Calculated properties

Task: estimate the evGW@r²SCAN result for Mg2PN3 (space group Cmc21).
Answer: computed band gap 6.0 eV
When it is measured, the band gap is 5.0 eV (powder, diffuse reflectance).

Q: What does DFT-r2SCAN give for InBSb2 (space group P-4m2) (-2% [100] uniaxial strain)?
A: The computed band gap is 0.0 eV.